Simulation summary

- P-AlTi₃C, point defect Pb(Al), 25% Pb doping: optB88-vdW average DOS within approximately ±0.4 eV of the Fermi level 0.833 states/eV per atom
- diamond cubic Si in Fd-3m, (001) surface, 14.9 Å film, hydrogen-capped: GGA-PBE ionisation energy 4.84 eV
- TiPbO₃ in P1̄: PBE0 calculated widest DOS gap near the Fermi level EF 4.463 eV, calculated E_LUMO − E_HOMO 4.463 eV
- Ta2NbN3 in P3: GGA-PBEsol ΔHf -1.37 eV/atom
- Ge₂STe(010) slab in Cm, 8.1 Å slab: HSE06@PBE EA 3.80 eV
- LiC in Immm: GGA-PBEsol static εr 6.2
- Cd2HgZn2S5 in R3m, (11-20) surface, 8.0 Å film: DFT-LDA EA 4.53 eV
- Hf₂SrBaO₆ in Cmmm, point defect N(O) (site 2 of 3), 16.7% N doping: r²SCAN calculated widest DOS gap near the Fermi level EF 1.497 eV, calculated E_LUMO − E_HOMO 0.212 eV
- NbWS2Se2 in Cm, sheet, 1 layer: optB88-vdW cleavage energy 0.47 J/m2
- W2Mo2S7Se in P3m1, Br substituting for Se, 1 in 4: PBE+D3(BJ) substitution energy 1.06 eV
- W(110) slab, 4.5 Å slab: BLYP+SOC calculated bandgap 0.00 eV; vs lab value: bulk W (Im-3m): band gap 0 eV (a metal, no gap)
- GaInS₃ in R3c: GGA-PBE (remark: doubtful: it includes the strain energy of another functional's geometry) ΔHf -0.48 eV/atom